ordered CaW0.5Mo0.5O4 in C2, no. 5, (010) in-plane biaxial strain of -1% by PBE → energy relative to the unstrained cell 1.191 meV/atom, mean in-plane stress, positive in tension -1.230 GPa
rock-salt GaN in Fm-3m by GFN1-xTB (tight binding) → bulk modulus 119 GPa; vs measured: bulk modulus = 208 GPa (NaCl type, high-pressure phase, equation-of-state fit, high-pressure X-ray diffraction)
PtCu2 in C2/m, no. 12 by EAM (force field) → volume 12.1 Å³/atom
AuAlSe2 in Pmn21, no. 31, +1.2% uniaxial strain parallel to [100] by PBE+D3(BJ) → volume 23.3 Å³/atom
PdZnAl6 in Pmmm, no. 47, uniaxial strain ∥ [100]: -3%, transverse dimensions constant by PBEsol → mean distance to the nearest neighbour 2.691 Å, shortest distance from Pd to its first shell of neighbours 2.661 Å, longest distance from Pd to its first shell of neighbours 2.798 Å
Ca3BN2Br3 in R32, no. 155, (0001) in-plane biaxial strain of +1% by r2SCAN → mean electron mass 0.40 m_e
PbWO5 in Pc, no. 7, fixed SnWO5 cell by PBE (remark: doubtful) → hole mass (harmonic mean over directions) 2.587 m_e
LaLuAl2O6 in I-42m, +3.6% uniaxial strain along [001] by PBE → mean electron mass 0.75 m_e
manganese in Im-3m, no. 229 by PBE (remark: doubtful) → spin polarisation near the Fermi level 52.03 %
HfNbTi2O8 in Cm, no. 8, (001) biaxial strain, ε_∥ = +1.5%, ε_⊥ = 0 by PBEsol → energy relative to the unstrained cell 6.864 meV/atom, mean in-plane stress, positive in tension 5.842 GPa
MnP2FeO6 in R3, no. 146, (0001) in-plane biaxial strain of -1.5% by r2SCAN → largest spin moment on one atom 4.485 μB
Au3TaS2Te2 in Cmm2, no. 35, (010) in-plane biaxial strain of -2.4% by r2SCAN → hole mass (harmonic mean over directions) 0.323 m_e, energy relative to the unstrained cell 7.976 meV/atom, mean in-plane stress, positive in tension -1.975 GPa
SbAlP2 in P-4m2, no. 115 by r²SCAN+D3(BJ) → density of states within about 0.2 eV of the Fermi level 0.332 states/eV per atom, mean Fermi velocity 5.262 10⁵ m/s
SiGeP2O in P21, no. 4, (010) in-plane biaxial strain of +1.5% by SevenNet-l3i5+D3(BJ) (machine-learned potential) → volume 17.0 Å³/atom
YAlN2 in P3m1, no. 156, fixed InAlN2 cell by HSEsol → theoretical smallest direct gap 3.718 eV
Pd3Sn in P-6m2, no. 187 by SevenNet-0 (machine-learned potential) → volume 17.6 Å³/atom; vs measured: Pd3Sn (Pm-3m): volume = 15.61 Å³/atom (diffraction)